Q: What does r²SCAN+D3(BJ) give for FrLuO₂ (P6₃/mmc)?
A: The effective mass of electrons is 0.39 m_e.

Task: estimate the HSE06 result for RhCu₂ (I4/mmm).
Answer: density of states within about 0.2 eV of the Fermi energy 0.607 states/eV per atom and mean Fermi velocity ⟨vF⟩ 5.156 10⁵ m/s

Q: What does PBEsol give for RhCu₈ (I4/mmm)?
A: The average volume per atom is 11.6 Å³/atom.

Task: estimate the r²SCAN+rVV10 result for Sr₂MnZnO₂Te₂ (Cm).
Answer: magnetization M 0.00 μB per atom

Q: What does MS0 give for SrZnAgSn₂ (I-4m2) (on the lattice of SrMgAgSn2)?
A: The calculated bandgap energy is 0.00 eV.

Q: What does PBEsol give for NaInS₂ (I-42d) (remark: without LO-TO splitting)?
A: The highest optical phonon frequency at Γ is 327 cm^-1.
When NaInS2 (rhombohedral layered, R-3m) is measured, the highest zone-centre phonon is 293 cm⁻¹ (film, 300 K, Raman).

Q: What does SCAN+rVV10 give for BeAg₂GeTe₃Se (P1) (remark: doubtful: it includes the strain energy of another functional's geometry)?
A: The formation enthalpy is -0.18 eV/atom.

Q: What does HSE06 give for β-Sn (I41/amd) (+1.6% biaxial strain in the (100) plane)?
A: The calculated bandgap energy is 0.00 eV.
When unstrained Sn (I41/amd) is measured, the band gap is 0 eV (a metal, no gap).

Q: What does PBEsol+DMFT give for NbPt₂Ge₃ (Pm)?
A: The largest persistent d-electron local moment in the paramagnet is 0.081 μB, the instantaneous d-shell moment (maximum over sites) is 1.737 μB and the m*/m_band is 1.052.

Task: estimate the r2SCAN result for marcasite FeS₂ (Pnnm).
Answer: average volume per atom 13.5 Å³/atom
In the lab, it shows a volume of 13.61 Å³/atom (diffraction).

Q: What does LDA give for CuAl₃ (Pm-3n) (remark: without LO-TO splitting)?
A: The highest optical phonon frequency at Γ is 529 cm^-1.

Q: What does PBEsol give for NaSbO₂ (C2/c)?
A: The calculated bandgap energy is 1.23 eV.